First-principles data

1. NaZn2InTe4 (sodium zinc indium telluride) in Pmn21: DFT-r2SCAN formation enthalpy -0.62 eV per atom
2. Ge3W4Te8I6 in P312: r2SCAN+rVV10 formation enthalpy -0.16 eV per atom
3. (OF3)(PF6) in P63: r2SCAN+rVV10 formation enthalpy -1.47 eV per atom
4. ZrNbN (zirconium niobium nitride) in P4/nmm: DFT-r2SCAN formation enthalpy -1.28 eV per atom
5. ordered Zr0.5Ti0.5O2 in I41/a: r2SCAN+rVV10 formation enthalpy -3.58 eV per atom [measured: ZrTiO4 (orthorhombic alpha-PbO2 type, disordered, Pbcn): formation enthalpy = -2015 kJ/mol (powder, 298 K, oxide-melt solution calorimetry with tabulated oxide enthalpies)]
6. BaAgSb (barium silver antimonide) in P63/mmc: DFT-r2SCAN formation enthalpy -0.93 eV per atom
7. PtSn3Se4S4 in R-3m: r2SCAN+rVV10 formation enthalpy -0.47 eV per atom
8. Ni-Al compound NiAl4 in Imma: DFT-r2SCAN formation enthalpy -0.30 eV per atom